Zr₂SrBaO₆ (No. 123) was studied in DFT (PBEsol), where its electron effective mass equals 0.49 m_0.
CrBaSb₂ (No. 139) (+1.6% strain applied along the [001] axis) was studied in DFT (PBEsol), where its electronic DOS in a window of about ±0.2 eV centered on the Fermi energy equals 0.712 states/eV per atom, its maximum local spin moment equals 3.094 Bohr magnetons, its strain energy equals 0.812 meV per atom and its uniaxial stress (tension positive) equals 0.683 GPa.
Within DFT (PBE), SnGeSi₂O₈ (No. 1) (-0.75% strain applied along the [001] axis) is found to have an electron effective mass of 0.73 m_0.
TaHfC₂ (No. 10) was studied in DFT (PBEsol), where its electronic DOS in a window of about ±0.4 eV centered on the Fermi energy equals 0.260 states/eV per atom.
Experimentally, SbBr3 (P212121) has a volume of 34.39 Å³/atom (diffraction). Within PBE+D3(BJ), SbBr₃ (No. 12) is found to have a V/N of 33.8 Å³/atom.
Experimentally, P (Cmce) at ambient pressure has a volume of 19.03 Å³/atom (293 K, diffraction). Within DFT (LDA), P (No. 64) (at 2 GPa) is found to have a V/N of 16.3 Å³/atom.
Within PW91, AlB2N2P (P3m1) is found to have a calculated minimum vertical band gap of 1.419 eV.
Within SevenNet-0 (machine-learned potential), Al₂GaInN₄ (No. 8) ((001) in-plane biaxial strain of +2%) is found to have a V/N of 12.5 Å³/atom.
Si₇C₃Ge₄ (No. 44) was studied in DFT (PBEsol), where its V/N equals 15.8 Å³/atom.
NaLi2CuO2 (I4mm) was studied in MACE-MPA-0 (machine-learned potential), where its heat of formation equals -1.46 eV atom⁻¹.
Mo₄VSi₁₀ (No. 139) (at 7.5 GPa) was studied in DFT (PBEsol), where its length of lattice vector a equals 3.135 Å, its c equals 38.69 Å, its D_calc equals 6.248 g cm⁻³, its avg. NN distance r_NN equals 2.538 Å, its smallest first-neighbour distance of vanadium equals 2.521 Å and its distance from V to its farthest first-shell neighbor equals 2.534 Å.
Mn₂Cu₃Sb₄ (No. 194) was studied in DFT (PBE), where its calculated band gap on the k-point mesh, which may exceed the true gap (0 if below 0.1 eV) equals 0.00 eV.
L12 NiFe₃ (+1% strain applied along the [001] axis) was studied in EAM (force field), where its V/N equals 10.6 Å³/atom.
NiRuGe₂ (No. 31) was studied in DFT (r2SCAN), where its distance from Ni to its farthest first-shell neighbor equals 2.581 Å.
MgSnTe₂ (No. 166) was studied in PET-OMat-S (machine-learned potential), where its heat of formation equals -0.54 eV atom⁻¹.
Within DFT (LDA), rutile-type VF₂ (remark: doubtful; without LO-TO splitting) is found to have a highest optical phonon frequency at Γ of 494 1/cm.
MgLa2O4 (I4/mmm) (+2.4% uniaxial strain along [110], other dimensions held) was studied in DFT (PBE), where its avg. NN distance r_NN equals 2.156 Å, its smallest first-neighbour distance of lanthanum equals 2.312 Å and its distance from La to its farthest first-shell neighbor equals 2.891 Å.
Within DFT (PBE), AlLa₆Sb (No. 123) is found to have a calculated electronic band gap of 0.00 eV.
Within DFT (PBE), Al₂O₃ (No. 160) ((0001) in-plane biaxial strain of -1%) is found to have an electron effective mass of 0.36 m_0.
Within DFT (r2SCAN), LuFeAl2O6 (R32) (remark: not the ground state) is found to have a maximum local spin moment of 4.081 Bohr magnetons.
ZnAgCa (No. 12) ((001) in-plane biaxial strain of -0.75%) was studied in DFT (PBEsol), where its distance from Ca to its farthest first-shell neighbor equals 3.802 Å and its lattice strain perpendicular to the (001) planes equals 0.820 %.
GaAlN2 (P3m1) was studied in DFT (LDA), where its calculated minimum vertical band gap equals 2.731 eV.
Ba₂SbTaO₆ (No. 225) was studied in MACE-MPA-0 (machine-learned potential), where its polycrystalline P-wave velocity equals 5.334 km s⁻¹, its transverse sound velocity v_t of the polycrystalline aggregate equals 2.675 km s⁻¹ and its Debye temperature from elastic constants equals 355.2 K.
Within PET-OMAD-S (machine-learned potential), Zn₂SSe (No. 160) is found to have a V/N of 20.7 Å³/atom.
Within DFT (PBE), Co₄CdCaO₈ (No. 216) (at 20 GPa) is found to have a length of lattice vector a of 8.199 Å, a D_calc of 6.220 g cm⁻³, an avg. NN distance r_NN of 1.917 Å, a smallest first-neighbour distance of cadmium of 2.068 Å, a distance from Cd to its farthest first-shell neighbor of 2.068 Å and a volume change of -8.829 %.
Within WC, BaFCl (No. 216) is found to have a calculated minimum vertical band gap of 6.231 eV.
Within PET-OMAD-S (machine-learned potential), SnTiSr₂O₆ (No. 123) (at 9 GPa) (remark: without LO-TO splitting) is found to have a highest optical phonon frequency at Γ of 858 1/cm.
Experimentally, Mg2Pb (Fm-3m) at ambient pressure has a volume of 26.38 Å³/atom (293 K, diffraction). Mg2Pb (Fm-3m) (at 2 GPa) was studied in DFT (PBEsol), where its V/N equals 25.2 Å³/atom.
Within HSE06+D4, SrCaO2 (R-3m) is found to have a calculated minimum vertical band gap of 5.209 eV.
AuCoSn2 (P3m1) (+1.5% biaxial strain in the (0001) plane) was studied in DFT (PBEsol) (remark: doubtful: the average over energy may be far from the value at the Fermi level itself, and can even change the other way), where its electronic DOS in a window of about ±0.4 eV centered on the Fermi energy equals 0.689 states/eV per atom.
As measured, unstrained CaF2 (fluorite, Fm-3m) has a highest zone-centre phonon of 320 cm⁻¹ (Raman spectroscopy). Within DFT (PBEsol), CaF2 (Fm-3m) (+2.25% shear strain between [001] and [110]) (remark: without LO-TO splitting) is found to have a highest optical phonon frequency at Γ of 322 1/cm.
ZnCd3Te4 (P-43m) was studied in DFT (r2SCAN), where its V/N equals 33.3 Å³/atom.